DFT results

| Compound | Symmetry | Functional | ΔEf [eV/atom] | experimental value |
|---|---|---|---|---|
| Sc2Pd | Fd-3m | r²SCAN | -0.66 | - |
| FePt3 | P-6m2 | r²SCAN | -0.17 | FePt3 (Pm-3m): formation enthalpy = -82.6 kJ/mol (give or take 0.024) |
| PdAu3In | Cmcm | r²SCAN | -0.25 | - |
| Sc2Co | I4/mcm | PBEsol | -0.26 | formation enthalpy = -80.2 kJ/mol (give or take 0.02, by direct synthesis calorimetry) |
| zinc-blende GaN | - | r²SCAN+rVV10 | -0.71 | GaN (P63mc): formation enthalpy = -37.7 kcal/mol (standard heat of formation extracted from N2 equilibrium pressure curve, equilibrium N2 pressure) |
| MgCrV(PO4)2F2 | P-1 | r²SCAN+U | -2.75 | - |
| Ti2NbPb | P4/mmm | r²SCAN | -0.14 | - |
| Ca4MnO5 | I4/m | HSE06 | -2.76 | - |
| FeZrNbO6 | P42nm | r²SCAN+U | -2.88 | - |
| Ba4Bi2O9 | P63/mmc | r²SCAN | -2.10 | - |
| Y3Ni6Ge2 | Im-3m | r²SCAN | -0.56 | - |
| Cs2MgF4 | I4/mmm | r²SCAN | -3.34 | - |
| ScCu2P2 | P-3m1 | r²SCAN | -0.77 | - |
| Li2BaSe2 | I4/mmm | r²SCAN | -1.78 | - |
| TaRu5Si4 | P4/mmm | r²SCAN | -0.62 | - |
| Rb6Au2Se | R-3m | r²SCAN+rVV10 | -0.46 | - |